Simulation summary

We ran HSE06 on Fe3Ge (Fm-3m) (+2.4% uniaxial strain along [111], other dimensions held) and found that its lowest optical phonon at the zone centre (negative if imaginary) is 162.2 cm⁻¹.
When ordered AlAs₀.₂Sb₀.₈ (R3m) (under +2.25% shear between [0001] and [11-20]) is calculated with MACE-MPA-0 (machine-learned potential), the energy relative to the unstrained cell is 1.029 meV/atom and the shear stress is 0.513 GPa.
We ran r²SCAN+D3(BJ)-ATM+SOC on ZnPd₅ (C2/m) and found that its density of states within about 0.4 eV of the Fermi level is 1.063 states/eV per atom.
When In₄NAs₃ (P3m1) (under an applied pressure of 1.5 GPa) is calculated with TM, the density of states within about 0.2 eV of the Fermi level is 0.092 states/eV per atom.
When Au₃AgTa₆ (Amm2) is calculated with SCAN+rVV10, the density of states within about 0.2 eV of the Fermi level is 0.583 states/eV per atom.
We ran HSE12s on ZnAuPd (I4mm) ((001)-plane biaxial strain: +2.25%, cell clamped out of plane) (remark: doubtful: it relaxed to a cell whose proportions differ from the given one's by over 8%) and found that its density of states within about 0.2 eV of the Fermi level is 0.285 states/eV per atom, its mean Fermi velocity is 10.14 10⁵ m/s, its energy relative to the unstrained cell is 12.25 meV/atom and its mean in-plane stress, positive in tension is 5.371 GPa.
When PtIrSr₂N₂ (Pmmm) is calculated with SCAN+rVV10, the energy of formation is -0.80 eV per atom.
When Ga₃AgRh₂ (P4/mmm) is calculated with SOGGA11 (remark: doubtful: it relaxed to a cell whose proportions differ from the given one's by over 8%), the energy of formation is -0.38 eV per atom.
We ran rVV10 on 1T-VTe₂ and found that its lowest optical phonon at the zone centre (negative if imaginary) is 97.88 cm⁻¹.
We ran PBEsol on MgLa2VO6 (R-3) and found that its calculated band gap is 0.00 eV.
We ran r²SCAN+D3(BJ) on In₇N₃As₃Sb (Imm2) (-2.4% [001] uniaxial strain) and found that its density of states within about 0.4 eV of the Fermi level is 0.109 states/eV per atom, its energy relative to the unstrained cell is 1.626 meV/atom and its uniaxial stress, positive in tension is -0.873 GPa.
We ran r2SCAN on ordered In₀.₁₂₅Sc₀.₁₂₅Al₀.₇₅N (P3m1) and found that its volume is 11.5 Å³ per atom.
We ran LDA on ordered Mg₀.₅Cd₀.₅SiP₂ (I-4) and found that its hole mass (harmonic mean over directions) is 0.344 m_e.
We ran PBEsol on RbHS (Cmcm) (+2% (001) biaxial strain) (remark: without LO-TO splitting) and found that its top optical phonon is 2543 cm⁻¹.
We ran PET-MAD-S 1.6 (machine-learned potential) on ordered Zn₀.₅Cd₀.₅Cl₂ (P222₁) and found that its shear modulus (Hill average) is 3.50 GPa, its Young's modulus (Hill average) is 9.30 GPa, its Poisson's ratio (Hill average) is 0.329, its longitudinal speed of sound in a polycrystal is 2.078 km/s, its transverse speed of sound in a polycrystal is 1.049 km/s and its elastic Debye temperature is 115.5 K.
We ran LDA on CaTlAlS4 (Cmcm) (on the lattice of CaInAlS4) and found that its calculated smallest direct gap is 0.699 eV.
When AuPd₃ (I4/mmm) (under an applied pressure of 8 GPa) is calculated with EAM (force field), the lowest optical phonon at the zone centre (negative if imaginary) is 124.3 cm⁻¹.
We ran rSCAN on ordered In₀.₇₅Al₀.₂₅P₀.₅Sb₀.₅ (Cm) (remark: doubtful: it includes the strain energy of another functional's geometry) and found that its energy of formation is -0.31 eV per atom.
We ran rVV10 on PtTiS₂Se₂ (P3m1) and found that its density of states within about 0.2 eV of the Fermi level is 0.230 states/eV per atom.
We ran r2SCAN on CuIrBa₂ (Amm2) and found that its bulk modulus is 34 GPa.
We ran DD-PBE0 on CsRbO (F-43m) and found that its onset of strong absorption (10 per μm) is 4.466 eV, its reflectance at 589 nm is 9.028 %, its refractive index at 589 nm is 1.859, its extinction coefficient at 589 nm is 0.000, its refractive index at 193 nm is 1.947 and its extinction coefficient at 193 nm is 0.145.
We ran HSE06 on La₄O₄TeS (Cmmm) and found that its calculated band gap is 3.27 eV.
When ZrTiAg (I4mm) (+1% uniaxial strain along [100]) is calculated with PBEsol (remark: without LO-TO splitting), the top optical phonon is 249 cm⁻¹.
We ran PBEsol on WV2Ru5 (Fmm2) (remark: without LO-TO splitting) and found that its top optical phonon is 291 cm⁻¹.
We ran r²SCAN+rVV10 on SnPbGe2 (Pmc21) (+0.8% biaxial strain in the (001) plane) and found that its density of states within about 0.2 eV of the Fermi level is 0.066 states/eV per atom, its energy relative to the unstrained cell is 1.344 meV/atom and its mean in-plane stress, positive in tension is 0.914 GPa.
When MgSnO3 (C2/m) is calculated with GW (G0W0 from r²SCAN), the calculated band gap is 4.40 eV. In experiments on MgSnO3 (phase not stated), the optical gap is 3.38 eV (film, direct allowed, spray-deposited from 1:1 Mg:Sn solution, annealed at 500 C, Tauc plot).
We ran PBEsol on WVSb₄ (Cm) (remark: without LO-TO splitting) and found that its top optical phonon is 273 cm⁻¹.
When chalcopyrite CdGeP₂ (-2% (110) biaxial strain) is calculated with HISS, the volume is 21.5 Å³ per atom. As measured, unstrained CdGeP2 (I-42d) has a volume of 22.15 Å³/atom (diffraction).
We ran SCAN on ordered ZnS₀.₅Te₀.₅ (P3m1) and found that its hole mass (harmonic mean over directions) is 0.280 m_e.
When Ce2Mn2SiGe (P4mm) is calculated with HSE06, the volume is 18.6 Å³ per atom.
We ran HSE06 on Ga3AlSb3As (Pm) and found that its energy of formation is -0.29 eV per atom.
When ordered Hf₁.₅Zr₀.₅Rh (P4/mmm) is calculated with WC, the density of states within about 0.2 eV of the Fermi level is 0.782 states/eV per atom.